Calculated properties

## rhombohedral barium bismuthate (space group R3̄, no. 148), -2% uniaxial strain along [0001]
DFT (PBEsol) results
average volume per atom: 16.2 Å³/atom
measured: unstrained BaBiO3 (R-3): volume 16.52 Å³/atom (diffraction)

## CoPtNi4Al8 (space group P2/m)
r2SCAN meta-GGA results
average volume per atom: 13.3 Å³/atom

## CoFe (space group Pnma, no. 62)
MACE-MPA-0 (machine-learned potential) results
average volume per atom: 11.6 Å³/atom
measured: CoFe (Pm-3m): volume 11.66 Å³/atom (diffraction)

## Ba₂CaNbS₆ (space group C2/m, no. 12), at 4 GPa
PET-OMat-S (machine-learned potential) results
average volume per atom: 24.4 Å³/atom

## ScPtCuSn (space group F-43m)
r2SCAN meta-GGA results
average volume per atom: 17.0 Å³/atom

## gadolinium trifluoride (GdF₃) (space group P6₃/mmc, no. 194)
MACE-MPA-0 (machine-learned potential) results
average volume per atom: 12.4 Å³/atom

## Ga2TeSe (space group P3m1)
r²SCAN+rVV10 results
average volume per atom: 27.4 Å³/atom

## CdHgSe₂ (space group P4/mmm, no. 123)
HSE06 hybrid DFT results
average volume per atom: 23.3 Å³/atom

## Ti₃Mo₂Al (space group P4/mmm, no. 123)
optB88-vdW results
average volume per atom: 16.2 Å³/atom

## MgNi₅ (space group Cmmm, no. 65)
rVV10 results
average volume per atom: 11.8 Å³/atom

## PdNi₃S₄ (space group P4̄3m, no. 215)
r2SCAN meta-GGA results
average volume per atom: 16.3 Å³/atom

## Au3InSn3 (space group R-3)
r2SCAN meta-GGA results
average volume per atom: 25.0 Å³/atom

## Mg4TeSeS10 (space group P-1), at 2 GPa
DFT (PBEsol) results
average volume per atom: 19.9 Å³/atom

## bismuth triselenide (Bi₂Se₃) (space group C2/m, no. 12), at 3 GPa
r²SCAN+D3(BJ) results
average volume per atom: 26.3 Å³/atom
measured: Bi2Se3 (R-3m) at ambient pressure: volume 28.38 Å³/atom (diffraction)

## CaMgPH (space group R3̄m, no. 166), -1% biaxial strain in the (0001) plane
PET-MAD-S 1.6 (machine-learned potential) results
average volume per atom: 18.3 Å³/atom

## MgAlInS₂Te₂ (space group C2, no. 5)
PBEsol+D3(BJ) results
average volume per atom: 27.1 Å³/atom

## ScAuSe₂ (space group R3̄m, no. 166)
PET-OMat-S (machine-learned potential) results
average volume per atom: 22.2 Å³/atom

## HfTiNi₂Cu₂In₂ (space group P4̄m2, no. 115), P-4m2 order with 67% unlike pairs
MACE-MPA-0 (machine-learned potential) results
average volume per atom: 15.7 Å³/atom

## Sr₂NiO₂Cl₂ (space group I4/mmm, no. 139), spins alternating (001) planes
DFT (PBEsol) results
average volume per atom: 17.0 Å³/atom

## MgInH₅ (space group Immm, no. 71)
DFT (PBEsol) results
average volume per atom: 12.0 Å³/atom

## Na₂Li₂TiS₂O₂ (space group C2/m, no. 12), at 8 GPa
DFT (PBEsol) results
average volume per atom: 12.2 Å³/atom

## Cu₅RuAl₆ (space group Cmmm, no. 65)
DFT (PBEsol) results
average volume per atom: 12.9 Å³/atom

## Ga₄NP₃ (space group P3m1, no. 156), +1% uniaxial strain along [1-100]
DFT (PBEsol) results
average volume per atom: 17.9 Å³/atom

## graphite (carbon) (space group P6₃/mmc, no. 194), +1.5% uniaxial strain along [1-100]
DFT-LDA results
average volume per atom: 8.4 Å³/atom
measured: unstrained C (P63/mmc): volume 8.82 Å³/atom (diffraction)

## ZnGa₂SnO₆ (space group R3, no. 146), +1% uniaxial strain along [11-20]
r2SCAN meta-GGA results
average volume per atom: 10.5 Å³/atom

## IrPd₂ (space group I4/mmm, no. 139), at 4 GPa
DFT (PBEsol) results
average volume per atom: 14.1 Å³/atom

## Zr₄TaC₅ (space group I4/m, no. 87)
PET-OMAD-S (machine-learned potential) results
average volume per atom: 12.3 Å³/atom

## bismuth tetroxide (BiO₂) (space group C2/c, no. 15), +3% biaxial strain in the (001) plane
DFT (PBEsol) results
average volume per atom: 14.5 Å³/atom
measured: unstrained BiO2 (C2/c): volume 13.98 Å³/atom (diffraction)

## Ga7AlN8 (space group Cm), at 8 GPa
DFT (PBEsol) results
average volume per atom: 10.8 Å³/atom

## Mo₂GaC MAX phase (space group P6₃/mmc, no. 194)
DFT (PBEsol) results
average volume per atom: 13.0 Å³/atom

## zincblende indium(III) antimonide, +1.6% biaxial strain in the (110) plane
DFT (PBEsol) results
average volume per atom: 35.0 Å³/atom
measured: unstrained InSb (F-43m): volume 33.85 Å³/atom (diffraction)

## BiFe₂F₉ (space group P321, no. 150)
DFT (PBEsol) results
remark: not the ground state
average volume per atom: 14.5 Å³/atom